Within HSE06 hybrid DFT, SrMgZnN₂ in No. 107 is found to have a calculated min. direct gap of 1.063 eV.
RbAgH₃ in No. 139 was studied in r2SCAN meta-GGA, where its calculated min. direct gap equals 1.365 eV.
La₂Sc₂AlN₅ in No. 160 was studied in HSE06 hybrid DFT, where its calculated min. direct gap equals 1.067 eV.
Within sX-LDA, In2Si4O11 in P-1 is found to have a calculated min. direct gap of 3.730 eV.
Within rev-vdW-DF2, Sr₂LaTaO₆ in No. 148 (lattice parameters set to Ba₂LaTaO₆ values) is found to have a calculated min. direct gap of 3.887 eV.
Within HSE06 hybrid DFT, InAl₃P₃Bi in No. 156 is found to have a calculated min. direct gap of 0.326 eV.
Al₂PAs in No. 166 was studied in HSE06 hybrid DFT, where its calculated min. direct gap equals 1.258 eV.
Within RS-DDH+SOC, NaCl2 in I4/mmm is found to have a calculated min. direct gap of 5.996 eV.
Al2SSe2 in Cm (on the lattice of Ga2SSe2) was studied in HSE06 hybrid DFT, where its calculated min. direct gap equals 2.298 eV.
Within GGA-PBEsol, Ga2Al2As3Sb in C2 (-1% biaxial strain in the (001) plane) is found to have a calculated min. direct gap of 0.767 eV.
Within optB88-vdW, AlIn3N2PAs in P1 (-3% uniaxial strain along [001], other dimensions held) is found to have a calculated min. direct gap of 0.346 eV.
InGa₂P₂As in No. 119 (pressure: 1.5 GPa) was studied in GW (G0W0@r2SCAN), where its calculated min. direct gap equals 1.792 eV.
NaAgSe in Cmme (on the lattice of NaAgS) was studied in DD-RSH-CAM, where its calculated min. direct gap equals 3.842 eV.
Within mBEEF, CdO (cadmium oxide) in No. 225 (-1.5% equibiaxial strain in (110)) (remark: doubtful: the gap is so narrow that the bands may be crossed or inverted) is found to have a calculated min. direct gap of 1.228 eV. As measured, unstrained CdO (Fm-3m) has a smallest direct gap of 2.3 eV (approximate).
Ba₂Zn₂OSe₂F₂ in No. 139 was studied in HSE06 hybrid DFT, where its calculated min. direct gap equals 2.979 eV.
Al₂CO (aluminum monoxycarbide) in No. 166 (+2.25% equibiaxial strain in (10-10)) was studied in HSE06 hybrid DFT, where its calculated min. direct gap equals 1.439 eV.
Within HSE06 hybrid DFT, B4N2PAs in P3m1 (+1.5% shear strain between [11-20] and [0001]) (remark: doubtful) is found to have a calculated min. direct gap of 0.598 eV.
body-centered tetragonal zinc oxide (uniaxial [001] strain of +2.4%) was studied in GGA-PBEsol, where its calculated min. direct gap equals 0.801 eV. Measurements on unstrained ZnO (P63mc) find a band gap of 3.37 eV (powder, 10 K, photoluminescence).
Within TASK, Na₃InP₂ in No. 72 is found to have a calculated min. direct gap of 2.411 eV. In the lab, Na3InP2 (P21/c) shows a band gap of 1.37 eV (powder, UV-Vis reflectance).
Within revPBE0, Mg3Zn3S2Se4 in Cm (-1% uniaxial strain along [010]) is found to have a calculated min. direct gap of 3.748 eV.
Within HSE06 hybrid DFT, GaAl₃P₃As in No. 6 is found to have a calculated min. direct gap of 2.248 eV.
SrO₄Br₂ in No. 68 was studied in HSE06+D3, where its calculated min. direct gap equals 3.706 eV.
Ga2MoWO8F2 in P-4m2 (+1.6% uniaxial strain along [100]) was studied in DSH, where its calculated min. direct gap equals 6.742 eV.
Within HSE06+D3, O in Cmcm (at 6 GPa) is found to have a calculated min. direct gap of 1.982 eV.